DFT results

Experimentally, InTe (Fm-3m) has a volume of 29.22 Å³/atom (diffraction). LDA gives rhombohedral InTe (R3m, No. 160) an average volume per atom of 34.2 Å³/atom. PBE+D3 gives ZnGeN2 (P3m1) a lowest zone-centre optic mode frequency (negative when imaginary) of 115.9 cm⁻¹. HSE gives rhombohedral HfSi2N4 (R3m, No. 160) (lattice parameters set to GeSi2N4 values) a theoretical band gap of 3.47 eV. PET-OMat-S (machine-learned potential) gives cubic MoSTe (F-43m, No. 216) a Hill shear modulus of 19.46 GPa, a Hill-averaged Young's modulus of 52.99 GPa, an elastic constant C11 of 81.36 GPa, an elastic constant C12 of 54.92 GPa, an elastic constant C44 of 25.22 GPa and an isotropic Poisson ratio (VRH) of 0.361.